Compound & Space group & System & measured & Theory & θ_D from the mean sound velocity [K] \\
\hline
chalcopyrite ZGP & - & - & Debye temperature 428 K (chalcopyrite, calorimetric, 0 K value, low-temperature specific heat) & PBEsol & 426.5 \\
GaBPSb & P3m1 & -3% uniaxial strain along [0001] & - & PBEsol & 441.6 \\
AgGa2Ti & I-4m2 & - & - & r2SCAN & 320.1 \\
MoRuTi2 & P4/mmm & - & - & PBEsol & 429.2 \\
C4Ta3V & Cmmm & - & - & PBEsol & 637.5 \\
CHfNTi & P4/mmm & - & - & PBEsol & 671.2 \\
MoNb & P4/mmm & periodic 3/3 multilayer & Nb0.5Mo0.5 (alloy, bcc, Im-3m): Debye temperature 380 K (calorimetric) & PBEsol & 390.4 \\
CuNiRu2 & P3m1 & - & - & PBEsol & 445.9 \\
Hg2La & P6/mmm & - & - & PBEsol & 178.8 \\
ordered Mg0.5Hg0.5S & P-4m2 & - & - & LDA & 213.0 \\
BeZnSeTe & P3m1 & - & - & PBEsol & 299.2 \\
AgBiS2 & R-3m & - & - & PBEsol & 202.6 \\
Ru2TaTi & P4/mmm & - & - & r2SCAN & 374.9 \\
B3N2P & I-4m2 & - & - & PBEsol & 1452 \\
C49-titanium disilicide & - & - & TiSi2 (Fddd): Debye temperature 727 K (single crystal, from elastic constants, Hill average of Nakamura's measured single-crystal elastic constants) & PET-OMAD-S (machine-learned potential) & 669.4 \\
hcp elemental silver & P63/mmc & - & Ag (Fm-3m): Debye temperature 225 K (bulk) & PBEsol & 237.6 \\
AlLi2Zn & Pmma & periodic 2/2 multilayer & - & PBEsol & 500.8 \\
TiTaW2 & P4mm & - & - & r2SCAN & 282.4 \\
GaInAs2 & R-3m & - & - & PBEsol & 233.2 \\
Al2Mo & P4/mmm & - & - & PET-OMAD-S (machine-learned potential) & 435.9 \\
N2NbTi & P-6m2 & - & - & PBEsol & 759.8 \\
Cd2STe & P-4m2 & - & - & PBEsol & 179.8 \\
C3Hf2Ti & Immm & - & - & PBEsol & 608.9 \\
L12 ZrIr3 & Pm-3m & - & - & PBEsol & 404.5 \\
NiAs-type PtSn & - & P = 2 GPa & - & PBEsol & 237.4 \\
CaMg2Sb2 & P-3m1 & - & - & PBEsol & 286.6 \\
AlGa2N3 & I-4m2 & - & - & PBEsol & 680.1 \\
δ′-NbN & P63/mmc & - & NbN (hexagonal epsilon-NbN, P63/mmc): Debye temperature 738 K (ceramic, 300 K, from elastic constants, ultrasonic interferometry) & PBEsol & 755.3 \\
Al2NP & R-3m & - & - & PBEsol & 585.5 \\
CuRu3 & P4/mmm & - & - & PBE & 457.4 \\
ordered In0.5Ga0.5N & P-4m2 & under uniaxial strain of -1.2% in the [001] direction & - & PBEsol & 465.6 \\
AlB2-type scandium diboride & - & P = 5 GPa & ScB2 (P6/mmm) at ambient pressure: Debye temperature 790 K (calorimetric) & PBEsol & 1147 \\